First-principles data

[LDA] ordered In0.8Al0.2As0.2P0.8 in #8, neutral Li in an interstitial position (Li_i), 30-site supercell, all Δμ = 0 relative to the elemental phases (remark: doubtful: it includes the strain energy of another functional's geometry): defect formation energy = -0.22 eV
[PBEsol] Ba2CaF6 in P-3m1: Hill shear modulus = 24.36 GPa, polycrystalline Young's modulus (Hill) = 65.04 GPa, elastic modulus C11 = 90.98 GPa, elastic modulus C12 = 54.60 GPa, elastic modulus C13 = 48.65 GPa
[PBEsol] ordered W0.5Mo0.5N in #187: lattice parameter a = 2.844 Å, lattice constant c = 5.707 Å, crystal density = 12.78 g/cc, average distance from each atom to its closest neighbor = 2.163 Å, shortest nearest-neighbor distance = 2.150 Å
[RPBE] ordered Ta0.5Nb0.5C(11-20) slab in #187, 9.1 Å thick: mean density of states in a window of roughly ±0.2 eV centred on EF = 0.557 states/eV per atom
[PBEsol] ordered Sc0.6Ga0.4N(001) slab in #12, 14.8 Å thick: surface energy γ = 1.91 J/m^2
[PBEsol] columbium (Nb) in #229 (remark: doubtful): mean density of states in a window of roughly ±0.4 eV centred on EF = 1.353 states/eV per atom
[HSE06@PBE] calcium selenate (CaSeO4) in #88, N at the O position (N_O), 1-in-16 replacement (remark: doubtful): calculated maximum bandgap in the neighbourhood of the Fermi energy = 2.798 eV
[PET-OMat-S (machine-learned potential)] Zn2Al3 in #12, In at the Zn position (In_Zn), 1-in-14 replacement: substitution energy E_sub = 0.58 eV
[PBEsol] ordered AlP0.5As0.5 in #160: formation energy from the elements = -0.50 eV/atom
[PBEsol] MgBeO2(11-20) slab in #156, 7.5 Å thick: surface energy γ = 0.72 J/m^2
[PBEsol] Hf7ZrCN7 in #1, S at the N position (S_N) (site 1 of 7), 1-in-14 replacement (remark: doubtful): substitution energy E_sub = 2.21 eV
[PBE] MgAg3(100) slab in #139, 6.1 Å thick (remark: doubtful: it includes the strain energy of another functional's geometry): surface energy γ = 1.02 J/m^2
[PBEsol] 1T-NiTe2 in P-3m1, (11-20) surface, 9.6 Å film: workfunction = 4.69 eV [expt.: NiTe2 (P-3m1): work function 4.5 eV (single crystal, (0001) face, 300 K, low-energy cutoff in two-photon photoemission)]
[PBE] PtCu2(100) slab in #12, 4.0 Å thick: average distance from each atom to its closest neighbor = 2.535 Å, film thickness measured between the outermost atomic centers = 2.595 Å, shortest nearest-neighbor distance = 2.495 Å
[PBEsol] Ti3N2(0001) slab in #167, 9.5 Å thick: surface energy γ = 3.19 J/m^2
[r2SCAN] In2AlN3 in #8, neutral vacant N site (Va_N) (site 4 of 6), 24-site supercell, all Δμ = 0 relative to the elemental phases: defect formation energy = 1.67 eV
[r2SCAN] rock salt caesium iodide(001) slab, 7.8 Å thick: surface energy γ = 0.08 J/m^2
[PBEsol] beta-Si3N4 in P63/m, neutral Si vacancy, 28-atom cell, N-rich (remark: doubtful: it includes the strain energy of another functional's geometry): defect formation energy = 8.67 eV
[r2SCAN] ordered BiOI0.75Br0.25 in #6: ε∞ (isotropic average) = 6.496, mean long-wavelength refractive index = 2.549
[PBEsol] Pt3Se4Te2(100) slab in #12, 13.4 Å thick: mean density of states in a window of roughly ±0.2 eV centred on EF = 0.390 states/eV per atom
[LDA] CdInAlO4 in #160, Ag at the Cd position (Ag_Cd), 1-in-4 replacement: calculated maximum bandgap in the neighbourhood of the Fermi energy = 0.476 eV, calculated energy of the lowest unoccupied state relative to the highest occupied state = 0.000 eV
[PBEsol] delta-MoN in P63mc, V substituting for Mo (site 2 of 2), 1 in 16: lattice parameter a = 5.669 Å, lattice constant c = 5.608 Å, average nearest-neighbor distance at the 6-coordinate dopant site = 2.112 Å, volume change per atom = -0.839 %
[PBE] VSeO4 in #14, Cl at the O position (Cl_O) (next to 1 Se and 1 V), 3.12% Cl doping: calculated maximum bandgap in the neighbourhood of the Fermi energy = 0.261 eV, calculated energy of the lowest unoccupied state relative to the highest occupied state = 0.000 eV
[PBE+D3(BJ)] In4Ga2TeSe5 in #8, sheet, layer count 1: ionization potential (IP) = 5.49 eV
[PBEsol] fcc cobalt metal, substitutional C (C_Co), 1-in-27 replacement (remark: doubtful): substitution energy E_sub = 2.03 eV
[r2SCAN] anti-CdI2-type disilver monofluoride(11-20) slab, 4.4 Å thick: mean density of states in a window of roughly ±0.2 eV centred on EF = 0.236 states/eV per atom
[HSE06@PBE] cotunnite-type SrH2 in Pnma, (001) surface, 7.2 Å film: electron affinity (EA) = 1.13 eV
[PBEsol] AlGaO3(11-20) slab in #161, 9.8 Å thick: ionization potential (IP) = 7.11 eV
[PBEsol] NbWC2 in P4/mmm, (110) surface, 6.6 Å film: surface energy γ = 1.63 J/m^2
[HSE03] TiSiO4 in Cmmm, (010) surface, 15.7 Å film: calculated Eg^dir = 2.087 eV
[PBE] niobium monohydride (NbH) in #139, (001) surface, 11.8 Å thick: workfunction = 3.67 eV
[PBE] rutile-type silicon(IV) oxide, neutral vacant Si site (Va_Si), biaxially strained by +1.2% in the (001) plane, cell of 24 atoms (remark: doubtful: the moment doesn't fit the electron count, so bands are partly filled on this k-mesh): net spin magnetic moment per cell = 3.304 Bohr magnetons, maximum atom-resolved spin moment = 0.433 Bohr magnetons